Q: What does r2SCAN give for hexagonal La(OH)<sub>3</sub>?
A: The atomic volume is 10.2 Å^3/atom.

Task: estimate the vdW-DF-cx result for HfTeS [P3m1].
Answer: atomic volume 25.4 Å^3/atom

Task: estimate the rev-vdW-DF2 result for Mg2Al2Se3S2 [P-3m1].
Answer: atomic volume 22.2 Å^3/atom

Q: What does r2SCAN give for Ba<sub>3</sub>GaO<sub>5</sub> [I4/mcm, #140]?
A: The atomic volume is 17.2 Å^3/atom.

Task: estimate the r2SCAN result for InZr<sub>4</sub>Te<sub>8</sub> [R-3m, #166].
Answer: atomic volume 34.5 Å^3/atom

Q: What does r2SCAN give for Pr<sub>3</sub>NiSn<sub>7</sub> [Amm2, #38]?
A: The atomic volume is 26.1 Å^3/atom.

Task: estimate the r2SCAN result for NaNbO(P2O7) [P21/c].
Answer: atomic volume 14.5 Å^3/atom

Task: estimate the HSE06 result for Cd<sub>4</sub>BeSe<sub>5</sub> [I-4, #82].
Answer: atomic volume 26.0 Å^3/atom

Q: What does r2SCAN give for Co<sub>21</sub>Ge<sub>2</sub>B<sub>6</sub> [Fm-3m, #225]?
A: The atomic volume is 9.7 Å^3/atom.

Q: What does PBE0 give for K2Cd2Ge2O7 [P-31m]?
A: The atomic volume is 14.1 Å^3/atom.

Task: estimate the r2SCAN result for NiNbO<sub>4</sub> [I4<sub>1</sub>md, #109].
Answer: atomic volume 10.6 Å^3/atom

Task: estimate the r2SCAN+rVV10 result for Ag<sub>2</sub>BeGeTe<sub>4</sub> [I-4, #82].
Answer: atomic volume 28.2 Å^3/atom

Q: What does PBE0 give for CaCu<sub>2</sub>O<sub>2</sub> [I4<sub>1</sub>/amd, #141]?
A: The atomic volume is 13.3 Å^3/atom.

Task: estimate the r2SCAN result for Sr2CeO4 [Pbam].
Answer: atomic volume 16.3 Å^3/atom

Q: What does HSEsol give for ordered In<sub>0.5</sub>Al<sub>0.5</sub>Sb [P-4m2, #115]?
A: The atomic volume is 31.2 Å^3/atom.

Q: What does r2SCAN+U give for CuNbO<sub>3</sub> [C2/m, #12]?
A: The atomic volume is 13.8 Å^3/atom.
Measurements on it find a volume of 13.54 Å³/atom (diffraction).

Task: estimate the r2SCAN+rVV10 result for Ba<sub>4</sub>Zr<sub>3</sub>S<sub>10</sub> [I4/mmm, #139].
Answer: atomic volume 26.2 Å^3/atom

Q: What does r2SCAN give for TmS [Fm-3m]?
A: The atomic volume is 19.8 Å^3/atom.

Q: What does LDA give for Sr2SnBi2 [Cmc21]?
A: The atomic volume is 33.8 Å^3/atom.

Task: estimate the r2SCAN+U result for SrCaSi [Pnma, #62].
Answer: atomic volume 30.3 Å^3/atom
As measured, it has a volume of 30.63 Å³/atom (diffraction).

Task: estimate the r2SCAN result for In<sub>3</sub>Te<sub>2</sub> [R-3m, #166].
Answer: atomic volume 32.5 Å^3/atom

Task: estimate the r2SCAN+rVV10 result for Ca<sub>3</sub>MoO<sub>6</sub> [P2<sub>1</sub>/c, #14].
Answer: atomic volume 12.6 Å^3/atom

Q: What does HSE06 give for LiMgAlMo<sub>3</sub>O<sub>12</sub> [Pna2<sub>1</sub>, #33]?
A: The atomic volume is 15.2 Å^3/atom.

Q: What does r2SCAN give for LaNi<sub>2</sub>Al<sub>5</sub> [Immm, #71]?
A: The atomic volume is 17.0 Å^3/atom.